Calculated properties

We ran PET-OMat-S (machine-learned potential) on Ta3CuAu2Zn6 (Cmmm) and found that its average volume per atom is 15.7 Å^3/atom.

When F₆MnMo (P6₃/mmc) is calculated with PET-OMat-S (machine-learned potential), the average volume per atom is 14.4 Å^3/atom.

We ran HSE06+D3 on SSe₇Sn₃Ti (P3m1) (under biaxial strain of +1.5% in the (0001) plane) and found that its lattice parameter a is 3.786 Å, its lattice parameter c is 24.84 Å, its mass density is 5.325 g/cm^3, its average distance from each atom to its closest neighbor is 2.653 Å, its minimum distance from Se to its nearest neighbors is 2.599 Å and its first-shell Se bond distance (max.) is 2.692 Å.

We ran PET-MAD-S 1.6 (machine-learned potential) on In₄NP₂Sb (Pm) and found that its E_f is -0.08 eV/atom.

We ran MACE-MPA-0 (machine-learned potential) on cubic KTO (under biaxial strain of -2% in the (110) plane) and found that its average volume per atom is 12.7 Å^3/atom. As measured, unstrained KTaO3 (Pm-3m) has a volume of 12.69 Å³/atom (298 K, diffraction).

When As₆MoTaW₄ (P3m1) (uniaxial [0001] strain of +0.8%) is calculated with v2-sregTM, the density of electronic states g(E) within roughly 0.4 eV on either side of the Fermi level is 1.012 states/eV per atom.

We ran OFR2 on PPt₅Ti (P4/mmm) (under biaxial strain of +2% in the (001) plane) and found that its average volume per atom is 15.3 Å^3/atom.

We ran PBEsol+DMFT on NiAs-type vanadium monosulfide (pressure: 10 GPa) and found that its largest screened d-shell local moment in the paramagnetic phase is 0.348 Bohr magnetons, its largest instantaneous d-shell magnetic moment is 1.904 Bohr magnetons and its effective mass enhancement is 1.400.